First-principles data

Q: What does r2SCAN give for ordered Si₀.₅Ge₀.₂₅Sn₀.₂₅ (Pmm2) (ε_biax = +4.5% in the (001) plane) (remark: without LO-TO splitting)?
A: The top optical phonon is 405 cm-1.

Task: estimate the r2SCAN result for Cs2FeBrF6 (I4/mmm).
Answer: largest spin moment on one atom 4.218 μB

Q: What does HSE06 give for palladium germanide (Pd₇Ge) (Fm-3m)?
A: The density of states within about 0.2 eV of the Fermi level is 0.629 states/eV per atom.

Q: What does G0W0+BSE give for sulvanite-type copper tantalum sulfide (P-43m)?
A: The binding energy of the lowest direct exciton is 0.491 eV, the energy of the lowest bright exciton is 3.166 eV and the refractive index at 589 nm with excitons is 2.754.
As measured, Cu3TaS4 (P-43m) has a refractive index of 2.19 (film, at 852 nm, optical interference fringes).

Q: What does r2SCAN give for langasite-type Sr₃Fe₃Si₂NbO₁₄ (parallel spins) (remark: doubtful: differences from other cells or methods may come from unequal k-meshes, smearings or other settings)?
A: The largest spin moment on one atom is 3.731 μB.
Measurements on Sr3Fe3Si2NbO14 (P321) find an ordered moment of 3.87 μB (for Fe, 1.8 K, neutron powder diffraction).

Q: What does PBEsol give for Ti₇C₂N₅ (C2/m) (at 4 gigapascals)?
A: The density of states within about 0.4 eV of the Fermi level is 0.359 states/eV per atom.

Q: What does r2SCAN give for SrCuSeF (P4/nmm) (ε_biax = +1.5% in the (001) plane) (remark: doubtful)?
A: The hole mass (harmonic mean over directions) is 0.793 m_e.

Q: What does r2SCAN give for LaRu2Si (Cmcm)?
A: The lattice constant a is 4.357 Å, the lattice constant b is 16.31 Å, the lattice constant c is 4.284 Å, the density is 8.055 g/cm³, the mean distance to the nearest neighbour is 2.563 Å and the shortest distance from Si to its first shell of neighbours is 2.399 Å.

Task: estimate the mBEEF result for L12 TiPd₃ (ε_biax = -2.4% in the (111) plane).
Answer: calculated band gap 0.00 eV

Q: What does MACE-MPA-0 (machine-learned potential) give for the Rh-Ni compound RhNi₃ (Pmmn)?
A: The lowest optical phonon at the zone centre (negative if imaginary) is 113.6 cm⁻¹.

Q: What does r2SCAN give for iron lead fluoride (Fe₇Pb₇F₃₄) (C2/m) (remark: not the ground state)?
A: The largest spin moment on one atom is 4.116 μB.

Q: What does PBEsol give for the Zr-V-Cu-Ga compound ZrVCu₂Ga₄ (P4mm)?
A: The elastic constant C33 is 179.4 GPa, the elastic constant C44 is 75.86 GPa, the Poisson's ratio (Hill average) is 0.261, the longitudinal speed of sound in a polycrystal is 5.340 km/s, the transverse speed of sound in a polycrystal is 3.037 km/s and the elastic Debye temperature is 408.6 K.